First-principles data

[r2SCAN+rVV10] Tl₂SeO₄ [No. 62]: rigidity modulus μ of the isotropic aggregate = 9.48 GPa, tensile modulus (isotropic) = 25.9 GPa, ν_iso = 0.367, single-crystal elastic constant C11 = 53.3 GPa, single-crystal elastic constant C12 = 27.0 GPa, single-crystal elastic constant C13 = 20.5 GPa
[BEEF-vdW] CsSCN [No. 62]: formation enthalpy = -0.55 eV/atom; vs experiment: formation enthalpy = -50 kcal/mol (298 K, thiocyanate)
[PBE0] matlockite-type SrClF [No. 129]: volume = 20.0 Å^3/atom; vs experiment: volume = 19.74 Å³/atom (diffraction)
[vdW-DF3-opt2] LaB₄ (lanthanum boride) [No. 127]: volume = 11.1 Å^3/atom; vs experiment: volume = 11.21 Å³/atom (diffraction)